Computed values

According to DFT (r2SCAN), Cu2PbS2Te (Imm2) (at 1 GPa) (remark: doubtful: it relaxed to a cell whose proportions differ from the given one's by over 8%) has a mean atomic volume of 23.2 Å³/atom.
At the hybrid DFT (HSE06) level, FeB-type titanium monoboride ((010) plane strained biaxially by +2.4%, remaining dimensions unchanged) shows a calculated band-gap energy of 0.00 eV. In experiments on unstrained TiB (Pnma), the band gap is 0 eV (a metal, no gap).
According to DFT (PBEsol), Hf<sub>2</sub>O<sub>7</sub>PbZr (P2<sub>1</sub>/m, No. 11) has a ΔE<sub>f</sub> of -3.14 eV atom⁻¹.
According to HSE12, Ta2MnFeIr2Al2 (P-4m2) has a calculated band-gap energy of 0.00 eV.
At the AM05 level, SrIrCo (Imma) shows a D(E) averaged from about 0.2 eV below to about 0.2 eV above E<sub>F</sub> of 1.321 states/eV per atom, a spin polarisation in the vicinity of the Fermi level of -68.71 % and a highest spin magnetic moment among all atomic sites of 1.491 μ_B.
At the DFT (PBEsol) level, Ga3Al2As5 (I-4m2) (+2% biaxial strain in the (001) plane, other dimensions held) shows an E<sub>strained</sub> − E<sub>unstrained</sub> of 8.364 meV/atom and a mean in-plane stress σ<sub>∥</sub> (positive = tensile) of 2.929 GPa.
According to r²SCANh, CdHg<sub>2</sub>MgSe<sub>4</sub> (P3m1, No. 156) (under biaxial strain of -1% in the (0001) plane) has a calculated min. direct gap of 0.592 eV.
According to evGW@r²SCAN, FSSc (Pmmn, No. 59) has a calculated min. direct gap of 5.496 eV.
At the DFT (r2SCAN) level, a sheet of Sb2Te3 shows a calculated min. direct gap of 0.925 eV.
According to DFT (r2SCAN), BiLuO<sub>6</sub>Sr<sub>2</sub> (C2/m, No. 12) (remark: doubtful) has a m<sub>h</sub>* (harmonic average over directions) of 1.280 m_e.
At the DFT (r2SCAN) level, A15 AuTa<sub>3</sub> (Pm-3n, No. 223) (+2.4% strain applied along the [110] axis) shows a mean atomic volume of 17.8 Å³/atom. Experimentally, unstrained AuTa3 (Pm-3n) has a volume of 17.78 Å³/atom (diffraction).
At the optB88-vdW level, scheelite strontium tungstate (+3% strain applied along the [110] axis) shows a mean atomic volume of 15.1 Å³/atom.
At the DFT (PBEsol) level, HfO<sub>8</sub>Ti<sub>3</sub> (C222, No. 21) shows a ΔE<sub>f</sub> of -3.27 eV atom⁻¹.
According to DFT-LDA, Ba<sub>2</sub>MgO<sub>6</sub>Se (Fm-3m, No. 225) ((001) plane strained biaxially by +2.4%, remaining dimensions unchanged) has a calculated min. direct gap of 0.695 eV.
According to DFT (r2SCAN), C<sub>2</sub>NbTa (P-6m2, No. 187) (under an applied pressure of 10 GPa) has a lattice constant a of 3.073 Å, a lattice constant c of 5.305 Å, a volumetric mass density of 11.40 g cm⁻³, an average distance from each atom to its closest neighbor of 2.214 Å, a shortest Nb–neighbor distance in the first coordination shell of 2.218 Å and a distance from Nb to its farthest first-shell neighbor of 2.218 Å.
At the HLE17 level, NbCdI4 (C2/m) (+1.5% shear strain between [001] and [010]) shows a D(E) averaged from about 0.2 eV below to about 0.2 eV above E<sub>F</sub> of 0.924 states/eV per atom.